At the r2SCAN meta-GGA level, SbP [C2/m] shows a unit-cell edge length a of 11.83 Å, a lattice parameter b of 3.201 Å, a cell length c of 6.140 Å, a calculated density of 4.564 g cm⁻³, an average nearest-neighbor distance of 2.389 Å and a conventional-cell β of 107.1 deg.
At the DFT (PBEsol) level, GdVO4 [I41/amd] shows a unit-cell edge length a of 7.190 Å, a cell length c of 6.300 Å, a calculated density of 5.552 g cm⁻³, an average nearest-neighbor distance of 1.814 Å, a shortest O–neighbor distance in the first coordination shell of 1.711 Å and a longest center-to-vertex distance in the O coordination polyhedron of 1.711 Å. As measured, it has a = 7.218, c = 6.356 Å (zircon, X-ray powder diffraction) and a density of 5.48 g/cm³ (zircon, single crystal).
At the r2SCAN meta-GGA level, CoTa8 [I4/mmm] (-3% biaxial strain in the (001) plane) shows a unit-cell edge length a of 9.343 Å, a cell length c of 3.430 Å, a calculated density of 16.71 g cm⁻³, an average nearest-neighbor distance of 2.755 Å, a shortest Co–neighbor distance in the first coordination shell of 2.737 Å and a longest center-to-vertex distance in the Co coordination polyhedron of 2.737 Å.
At the DFT (PBEsol) level, IrNi5 [C2/m] (-0.8% uniaxial strain along [001]) shows a unit-cell edge length a of 7.920 Å, a lattice parameter b of 3.552 Å, a cell length c of 4.966 Å, a calculated density of 12.19 g cm⁻³, an average nearest-neighbor distance of 2.463 Å and a shortest Ir–neighbor distance in the first coordination shell of 2.483 Å.
According to DFT (PBEsol), FeNi6W [P4/mmm] has a unit-cell edge length a of 3.550 Å, a cell length c of 7.054 Å, a calculated density of 11.06 g cm⁻³, an average nearest-neighbor distance of 2.493 Å, a shortest Ni–neighbor distance in the first coordination shell of 2.487 Å and a longest center-to-vertex distance in the Ni coordination polyhedron of 2.517 Å.
At the HSE06+D3 level, PtS8Ti3 [R-3m] (+1.5% biaxial strain in the (0001) plane) shows a unit-cell edge length a of 6.862 Å, a cell length c of 17.85 Å, a calculated density of 4.074 g cm⁻³, an average nearest-neighbor distance of 2.404 Å, a shortest S–neighbor distance in the first coordination shell of 2.398 Å and a longest center-to-vertex distance in the S coordination polyhedron of 2.426 Å.
According to HSE06+D3, C18H4F4N4S4 [P-1] (at 3 GPa) has a unit-cell edge length a of 4.127 Å, a lattice parameter b of 6.253 Å, a cell length c of 14.66 Å, a calculated density of 2.185 g cm⁻³, an average nearest-neighbor distance of 1.315 Å and a shortest H–neighbor distance in the first coordination shell of 1.076 Å. Experimentally, C18H4F4N4S4 (P-1) has a = 3.855, b = 6.64, c = 16.61 Å (single crystal, single-crystal X-ray diffraction, on the paper's own axes).
At the r2SCAN meta-GGA level, CrGaIrRu [R3m] (-2% uniaxial strain along [1-100]) shows a unit-cell edge length a of 4.183 Å, a cell length c of 10.42 Å, a calculated density of 12.93 g cm⁻³, an average nearest-neighbor distance of 2.553 Å, a shortest Ru–neighbor distance in the first coordination shell of 2.550 Å and a longest center-to-vertex distance in the Ru coordination polyhedron of 2.611 Å.
According to r2SCAN meta-GGA, BaPt2Sn6Sr [Amm2] has a unit-cell edge length a of 6.933 Å, a lattice parameter b of 6.944 Å, a cell length c of 11.11 Å, a calculated density of 8.245 g cm⁻³ and an average nearest-neighbor distance of 2.842 Å.
At the r2SCAN meta-GGA level, B4GaP5 [R3m] (-1% biaxial strain in the (0001) plane) shows a unit-cell edge length a of 3.286 Å, a cell length c of 41.53 Å, a calculated density of 3.436 g cm⁻³, an average nearest-neighbor distance of 1.991 Å, a shortest P–neighbor distance in the first coordination shell of 1.957 Å and a longest center-to-vertex distance in the P coordination polyhedron of 2.002 Å.
At the HSE06+D3 level, C4H6O2 [Fdd2] (at 2 GPa) shows a unit-cell edge length a of 7.156 Å, a lattice parameter b of 27.24 Å, a cell length c of 4.043 Å, a calculated density of 1.451 g cm⁻³, an average nearest-neighbor distance of 1.078 Å and a shortest H–neighbor distance in the first coordination shell of 0.999 Å.
According to r2SCAN meta-GGA, Ge4Ir3La2Rh [P-4m2] (at 5 GPa) has a unit-cell edge length a of 4.253 Å, a cell length c of 10.04 Å, a calculated density of 11.41 g cm⁻³ and an average nearest-neighbor distance of 2.617 Å.
At the r2SCAN meta-GGA level, Sn2TiO4 [P42/mbc] (+4.5% biaxial strain in the (001) plane) shows a unit-cell edge length a of 8.925 Å, a cell length c of 5.852 Å, a calculated density of 4.977 g cm⁻³, an average nearest-neighbor distance of 2.028 Å, a shortest O–neighbor distance in the first coordination shell of 1.979 Å and a longest center-to-vertex distance in the O coordination polyhedron of 2.288 Å. In the lab, unstrained Sn2TiO4 (P42/mbc) shows a = 8.492, c = 5.923 Å (X-ray diffraction).
According to r2SCAN meta-GGA, HgZn3S4 [P3m1] has a unit-cell edge length a of 3.882 Å, a cell length c of 12.89 Å, a calculated density of 5.182 g cm⁻³, an average nearest-neighbor distance of 2.353 Å, a shortest S–neighbor distance in the first coordination shell of 2.314 Å and a longest center-to-vertex distance in the S coordination polyhedron of 2.522 Å.
According to HSE06 hybrid DFT, HgS2SeZn2 [R3m] has a unit-cell edge length a of 3.986 Å, a cell length c of 29.96 Å, a calculated density of 5.734 g cm⁻³ and an average nearest-neighbor distance of 2.417 Å.
At the r2SCAN meta-GGA level, isoferroplatinum (FePt3) (+1.6% uniaxial strain along [111]) (remark: not the ground state) shows a unit-cell edge length a of 3.900 Å, a calculated density of 17.96 g cm⁻³, an average nearest-neighbor distance of 2.739 Å, a shortest Pt–neighbor distance in the first coordination shell of 2.739 Å, a longest center-to-vertex distance in the Pt coordination polyhedron of 2.776 Å and a mean strain normal to the load axis of -0.461 %. In experiments on unstrained FePt3 (L1_2, Pm-3m), a = 3.871 Å. In experiments on unstrained FePt3 (isoferroplatinum, Pm-3m), the density is 18.42 g/cm³ (calculated from X-ray cell).